Calculated properties

[PET-MAD-S 1.6 (machine-learned potential)] fluorite-type AuIn2, under biaxial strain of +1% in the (111) plane: E(ε) − E(0) = 1.028 meV/atom, mean in-plane stress σ∥ (positive = tensile) = 0.731 GPa
[DFT-PBE] rhombohedral PbCdSe2 [R-3m]: E_f = -0.52 eV/atom
[SCAN] zinc-blende CdS [F-43m], at 6 gigapascals: mean atomic volume = 23.1 Å³ per atom [lab value: CdS (F-43m) at ambient pressure: volume 24.81 Å³/atom (diffraction)]
[DFT-PBEsol] CdZnTe2 [P3m1], on the lattice of HgZnTe2: electron band mass = 0.07 m_e
[SevenNet-0 (machine-learned potential)] tetragonal AlIn2N2P [I-4m2] (remark: doubtful: it relaxed to a cell whose proportions differ from the given one's by over 8%): compression modulus = 96 GPa
[vdW-DF-cx] rhombohedral CuGaS2 [R-3m]: E_f = -0.43 eV/atom
[DFT (LDA)] diamond-cubic Ge [Fd-3m], at 1 GPa: density of states N(E) averaged over approximately EF ± 0.2 eV = 0.012 states/eV per atom
[DFT-PBEsol] orthorhombic Al3P2As [Imm2]: mean atomic volume = 21.2 Å³ per atom